DFT results

With r2SCAN meta-GGA, we obtain for HfCo3B2 [R-3m] a magnetization M of 0.00 μ_B/atom.
With r2SCAN+rVV10, we obtain for RaPtF6 [R-3m, No. 166] an E_f of -2.68 eV/atom.
Calculations on LaVO2N [P212121] with r2SCAN meta-GGA yield an average volume per atom of 11.9 Å3/atom.
With G₀W₀@HSE06, we obtain for K2NiFeO4 [I-4, No. 82] (start: HSE06) an Eg (G0W0/HSE06) of 3.86 eV, a minimum spin-conserving direct band gap (HSE06+G0W0) of 3.92 eV, a CBM spin splitting ΔE_CBM (G₀W₀/HSE06) of 1.17 eV and a VBM exchange splitting ΔEex (G₀W₀/HSE06) of 0.53 eV.
Calculations on TlHg2SbTe4 [R-3m, No. 166] with r2SCAN+rVV10 yield an E_f of -0.17 eV/atom.
With r2SCAN meta-GGA, we obtain for GaP2H3 [Cc, No. 9] an average volume per atom of 16.3 Å3/atom.
Calculations on Lu2ReB6 [Pmma, No. 51] with r2SCAN meta-GGA yield an average volume per atom of 10.3 Å3/atom.
Calculations on V4Os3Si [Im-3m, No. 229] with r2SCAN meta-GGA yield an average volume per atom of 13.5 Å3/atom.
With DFT (PBE), we obtain for Na2SeO4 [Fddd, No. 70] a magnetization M of 0.00 μ_B/atom.
Measurements on Rb2NaMnO4 (P21/m) find a volume of 17.55 Å³/atom (293 K, diffraction). With r2SCAN+U, we obtain for Rb2NaMnO4 [P21/m, No. 11] an average volume per atom of 17.3 Å3/atom.
Calculations on Ca2Ti2O5Cl2 [I4/mmm, No. 139] with HSE06 hybrid DFT yield a theoretical band gap of 3.66 eV.
Calculations on K3AgAu2Bi2 [Pm, No. 6] with r2SCAN+rVV10 yield a ρ of 6.48 g/cm³, a decomposition energy (negative if stable) of 92 meV/atom and a cohesion energy of 2.63 eV/atom.
Calculations on CrZnP [Pnma, No. 62] with r2SCAN meta-GGA yield an average volume per atom of 15.1 Å3/atom.
With r2SCAN meta-GGA, we obtain for Os2ZrSi [Fm-3m, No. 225] an average volume per atom of 15.1 Å3/atom.
With r2SCAN meta-GGA, we obtain for CsAcSiS4 [P212121, No. 19] an electronic dielectric permittivity εel (r2SCAN meta-GGA) of 4.08.
With RPBE, we obtain for PmMg14SnBi9 [P-1, No. 2] (compare: mixture) (remark: 4f levels left out) a V0 (RPBE) of 32.87 Å3/atom and a formation energy computed using the RPBE functional of -0.234 eV/atom.